Q: What does DFT-PBEsol give for tetragonal Ni5PtRh2 in I4/mmm?
A: The density of states within about 0.4 eV of the Fermi energy is 1.666 states/eV per atom, the spin polarization near the Fermi level is -24.75 %, the highest phonon frequency at q = 0 for the cell used in the calculation is 294.8 cm⁻¹ and the highest spin magnetic moment among all atomic sites is 0.770 Bohr magnetons.

Task: estimate the DFT (LDA) result for monoclinic Sc2Li in P21/m.
Answer: density of states within about 0.4 eV of the Fermi energy 1.427 states/eV per atom

Task: estimate the DFT-PBEsol result for NbRu3 in R-3m.
Answer: density of states within about 0.4 eV of the Fermi energy 1.102 states/eV per atom

Task: estimate the MS1 result for tetragonal Mg2HfZr7Zn2 in I4mm.
Answer: density of states within about 0.4 eV of the Fermi energy 0.838 states/eV per atom

Task: estimate the PBEsol+SOC result for antiperovskite Co3InN.
Answer: density of states within about 0.4 eV of the Fermi energy 0.818 states/eV per atom, highest spin magnetic moment among all atomic sites 0.890 Bohr magnetons and largest magnitude of the atomic orbital moment μ_L 0.043 Bohr magnetons

Task: estimate the AM05 result for tetragonal Cu4Al3GaGe4 in I4mm.
Answer: density of states within about 0.4 eV of the Fermi energy 0.310 states/eV per atom

Q: What does optB86b-vdW give for Co2PdPt in P4/mmm?
A: The density of states within about 0.4 eV of the Fermi energy is 1.232 states/eV per atom, the spin polarization near the Fermi level is -64.00 % and the highest spin magnetic moment among all atomic sites is 1.846 Bohr magnetons.

Task: estimate the optB88-vdW result for CrAu2Pd in P4/mmm.
Answer: density of states within about 0.4 eV of the Fermi energy 0.653 states/eV per atom, spin polarization near the Fermi level 79.32 % and highest spin magnetic moment among all atomic sites 3.511 Bohr magnetons

Task: estimate the DFT (LDA) result for tetragonal CrNi4 in I4/m.
Answer: density of states within about 0.4 eV of the Fermi energy 1.275 states/eV per atom

Task: estimate the r²SCAN-L result for cubic Cu3RhAl4 in Im-3m.
Answer: density of states within about 0.4 eV of the Fermi energy 0.230 states/eV per atom

Q: What does PBEsol+SOC give for trigonal TaV2Pd9 in P-3m1?
A: The density of states within about 0.4 eV of the Fermi energy is 0.793 states/eV per atom, the highest spin magnetic moment among all atomic sites is 1.741 Bohr magnetons and the largest magnitude of the atomic orbital moment μ_L is 0.017 Bohr magnetons.

Task: estimate the MS0 result for Zr6Al2GaC3 in C2/m.
Answer: density of states within about 0.4 eV of the Fermi energy 0.348 states/eV per atom

Q: What does rVV10 give for Mo2O2I7Br in P1?
A: The density of states within about 0.4 eV of the Fermi energy is 0.591 states/eV per atom.

Task: estimate the r²SCAN+rVV10 result for Ag2CdSe4 in I41/a (at 2 GPa) (remark: doubtful: the cell's symmetry or starting geometry may have kept it from a lower structure).
Answer: density of states within about 0.4 eV of the Fermi energy 0.318 states/eV per atom

Task: estimate the HSE06+D3(BJ) result for tetragonal TiNbSe in P4/nmm.
Answer: density of states within about 0.4 eV of the Fermi energy 0.456 states/eV per atom

Q: What does LDA (VWN) give for Rh4Cu in I4/m?
A: The density of states within about 0.4 eV of the Fermi energy is 1.299 states/eV per atom.

Q: What does DFT-PBEsol give for tetragonal MgCd2Ir2Ag in I4mm?
A: The density of states within about 0.4 eV of the Fermi energy is 0.494 states/eV per atom, the highest phonon frequency at q = 0 for the cell used in the calculation is 295.7 cm⁻¹ and the E_mix (ref. Mg3Ir2Ag and Cd3Ir2Ag, both P4/mmm) is -6.636 meV atom⁻¹.

Q: What does r²SCAN+D3(BJ)-ATM give for Nb2VAu9 in P-3m1?
A: The density of states within about 0.4 eV of the Fermi energy is 0.802 states/eV per atom, the spin polarization near the Fermi level is 20.05 % and the highest spin magnetic moment among all atomic sites is 2.877 Bohr magnetons.

Task: estimate the MS2 result for tetragonal Nb4VCrMn6 in I4/mmm.
Answer: density of states within about 0.4 eV of the Fermi energy 0.635 states/eV per atom

Task: estimate the DFT-PBEsol result for monoclinic HfNb2C2 in C2/m.
Answer: density of states within about 0.4 eV of the Fermi energy 0.333 states/eV per atom

Task: estimate the DFT-r2SCAN result for theta-manganese mononitride in I4/mmm.
Answer: density of states within about 0.4 eV of the Fermi energy 0.300 states/eV per atom and highest spin magnetic moment among all atomic sites 3.447 Bohr magnetons
Experiment gives MnN (θ, tetragonally distorted rocksalt, I4/mmm) an ordered moment of 3.3 μB (for Mn, 298 K, neutron powder diffraction).

Q: What does r²SCAN+D3(BJ) give for TaV3S4Se4 in P3m1?
A: The density of states within about 0.4 eV of the Fermi energy is 0.301 states/eV per atom, the spin polarization near the Fermi level is 3.47 % and the highest spin magnetic moment among all atomic sites is 1.075 Bohr magnetons.

Task: estimate the DFT-PBEsol result for In in Cmcm.
Answer: density of states within about 0.4 eV of the Fermi energy 0.465 states/eV per atom, directionally averaged bare plasma frequency 10.09 eV and ρ_0λ averaged over transport directions 7.361 10⁻¹⁶ Ω m²
As measured, In (I4/mmm) has a plasma energy of 10.9 eV (unrestricted Drude plus two-Lorentz fit).

Q: What does SCAN+rVV10 give for Sc4Au6CuAg in I4mm?
A: The density of states within about 0.4 eV of the Fermi energy is 0.315 states/eV per atom.

Task: estimate the DFT-PBEsol result for orthorhombic Sc3HfAl2Rh6 in Immm.
Answer: density of states within about 0.4 eV of the Fermi energy 0.403 states/eV per atom, polycrystalline shear modulus in the Voigt-Reuss-Hill approximation 65.78 GPa, isotropic Young's modulus in the Voigt–Reuss–Hill (VRH) scheme 175.7 GPa, highest phonon frequency at q = 0 for the cell used in the calculation 303.5 cm⁻¹, E_mix (ref. ScHfRh2 and ScAlRh2, both Fm-3m) 11.27 meV atom⁻¹ and Poisson's ratio (Hill) 0.336

Task: estimate the DFT-HSE06 result for orthorhombic Zr3PdPt2Zn3In3 in Imm2 (under an applied pressure of 20 GPa).
Answer: density of states within about 0.4 eV of the Fermi energy 0.278 states/eV per atom

Q: What does vdW-DF-C09 give for monoclinic Hf3ZrSe6Te2 in P2/m?
A: The density of states within about 0.4 eV of the Fermi energy is 0.195 states/eV per atom.

Task: estimate the DFT-r2SCAN result for trigonal PtTeS in P3m1.
Answer: density of states within about 0.4 eV of the Fermi energy 0.266 states/eV per atom

Q: What does rSCAN give for orthorhombic TaNiGe in Pnma?
A: The density of states within about 0.4 eV of the Fermi energy is 0.525 states/eV per atom.

Task: estimate the DFT-r2SCAN result for Mg2Sc2Ni in Fmmm.
Answer: density of states within about 0.4 eV of the Fermi energy 0.597 states/eV per atom and highest phonon frequency at q = 0 for the cell used in the calculation 271.8 cm⁻¹

Task: estimate the DFT-r2SCAN result for orthorhombic AgInSn in Pmc21.
Answer: density of states within about 0.4 eV of the Fermi energy 0.366 states/eV per atom, directionally averaged bare plasma frequency 6.108 eV and ρ_0λ averaged over transport directions 13.76 10⁻¹⁶ Ω m²

Task: estimate the LDA (VWN) result for orthorhombic Ti2Cd in Fmmm.
Answer: density of states within about 0.4 eV of the Fermi energy 0.800 states/eV per atom